Computed values

YLiSi [P-62m] by PW91 => calculated VBM–CBM gap 0.00 eV
HfMoNi [Imma], -1% biaxial strain in the (001) plane by SevenNet-0 (machine-learned potential) => strain energy 1.362 meV atom⁻¹, average in-plane stress (σxx + σyy)/2 (tensile > 0) -1.357 GPa
LaLuScAlO6 [R3] by WC (remark: doubtful: it includes the strain energy of another functional's geometry) => heat of formation -3.37 eV per atom
GeSi2C2Sn [P3m1, trigonal], (0001) biaxial strain, ε = +3.6% by PBE+D3(BJ) => N(E) within ~0.2 eV of EF 0.098 states/eV per atom
scandium yttrium nitride (ScYN2) [P4/mmm, tetragonal] by DFT (r2SCAN) => minimum optical phonon frequency ω_min at the Γ point (imaginary modes negative) -136.5 cm⁻¹
Co-Ni-Cu-Al compound CoNiCuAl [F-43m, cubic] by MACE-MPA-0 (machine-learned potential) (remark: not the ground state; without LO-TO splitting) => top zone-centre optical mode 298 cm⁻¹
wurtzite CdS [P63mc], -1.5% biaxial strain in the (0001) plane by DFT-PBE => strain perpendicular to the (0001) plane 1.289 %
Hg8WSSe6 [P3m1, trigonal] by DFT (LDA) => calculated VBM–CBM gap 0.00 eV
In2Te3, sheet, +1% biaxial strain in its plane by DFT-PBEsol => average nearest-neighbor distance ⟨dNN⟩ 2.914 Å, thickness excluding van der Waals radii 6.940 Å, minimum distance from Te to its nearest neighbors 2.861 Å, distance from Te to its farthest first-shell neighbor 3.126 Å
ordered Si1.5Ge0.5C [I-4m2, tetragonal], uniaxial [110] strain of +0.8% by DFT-PBEsol => a-axis lattice constant 3.270 Å, lattice constant c 14.78 Å, ρ 3.803 g/cm³, average nearest-neighbor distance ⟨dNN⟩ 1.992 Å, minimum distance from Ge to its nearest neighbors 2.318 Å, distance from Ge to its farthest first-shell neighbor 2.318 Å
CdMgSSe [P3m1, trigonal], (11-20) biaxial strain, ε = +1% by B3LYP => calculated VBM–CBM gap 2.50 eV
ordered AlP0.75As0.25 [R3m, rhombohedral] by PBE+D3(BJ) => directionally averaged hole effective mass (harmonic mean) 0.348 m_e, Voigt–Reuss–Hill shear modulus 46.71 GPa, Young's modulus (Voigt–Reuss–Hill average) 118.2 GPa, elastic constant C11 155.6 GPa, elastic constant C12 52.92 GPa
OsGe [P213], on the lattice of OsSi by DFT (r2SCAN) (remark: without LO-TO splitting) => top zone-centre optical mode 339 cm⁻¹
α-GeSe [Pnma, orthorhombic], (100) biaxial strain, ε = -3% by rev-vdW-DF2 => atomic volume 22.4 A^3/atom; vs lab value: unstrained GeSe (Pnma): volume = 22.91 Å³/atom (diffraction)
CaCr2O4 [Imma] by DFT-PBEsol => net magnetization 0.00 μB/atom
calcium manganese tin oxide (Ca2MnSn2O7) [P-42_1m, tetragonal] by PBE+U => atomic volume 17.5 A^3/atom
indium telluride (InTe) [P-6m2, hexagonal], +1.5% (0001) biaxial strain, out-of-plane dimension fixed by PBE+D3(BJ) => minimum optical phonon frequency ω_min at the Γ point (imaginary modes negative) 18.32 cm⁻¹
BiSbSe3 [R3m, rhombohedral] by PBE+D4 => elastic constant C44 32.39 GPa
zinc titanium oxide (ZnTiO3) [C2/m, monoclinic] by PBE+D3(BJ) => heat of formation -2.31 eV per atom; vs lab value: ZnTiO3 (R-3): formation enthalpy = -309.1 kcal/mol (298 K)
HfSiC2 [R3m, rhombohedral] by DFT (LDA) (remark: doubtful) => effective mass of electrons 0.45 m_e
PtSeS [P3m1, trigonal] by rev-vdW-DF2 => N(E) within ~0.2 eV of EF 0.169 states/eV per atom
Ir-Pd compound Ir2Pd [I4/mmm, tetragonal], uniaxial [001] strain of -4.5% by RPBE => N(E) within ~0.2 eV of EF 1.217 states/eV per atom
silver copper aluminum selenide (AgCuAl2Se4) [I-4, tetragonal] by DFT-PBE => directionally averaged hole effective mass (harmonic mean) 0.375 m_e
Pb2SnSe2Te [Imm2, orthorhombic] by DFT-PBEsol => atomic volume 29.4 A^3/atom
SnHfS2Se2, sheet by hybrid DFT (HSE06) (remark: doubtful) => electron affinity (EA) 6.13 eV
Eu-Ni-Al compound EuNi3Al9 [R32, rhombohedral] by PBE+U => net magnetization 0.55 μB/atom
niobium carbide (Nb2C) [P-3m1, trigonal] by PET-OMAD-S (machine-learned potential) => elastic constant C44 36.75 GPa, VRH Poisson's ratio 0.353, longitudinal acoustic velocity (polycrystalline average) 5.819 km/s, polycrystalline shear wave velocity 2.773 km/s, θD from the mean sound velocity 386.9 K; vs lab value: Nb2C (phase not stated): Debye temperature = 411 K
Ni2GaBi [Pmc21], -2.4% uniaxial strain along [001] by PET-MAD-S 1.6 (machine-learned potential) => atomic volume 16.2 A^3/atom
ordered In0.5Al0.5Sb [P-4m2, tetragonal] by DFT-PBEsol => minimum optical phonon frequency ω_min at the Γ point (imaginary modes negative) 47.40 cm⁻¹
Y-Mn-Sn compound YMn6Sn6 [P6/mmm, hexagonal] by DFT-PBE => heat of formation -0.13 eV per atom
orthorhombic ZnSnN2 [Pna21] by DFT-PBE (remark: doubtful: the gap is so narrow that the bands may be crossed or inverted) => calculated smallest valence-to-conduction band gap at the same k-point 0.114 eV
Sb2SSeTe [R3m, rhombohedral], (0001) biaxial strain, ε = +0.75% by PBE+D3(BJ) => atomic volume 27.0 A^3/atom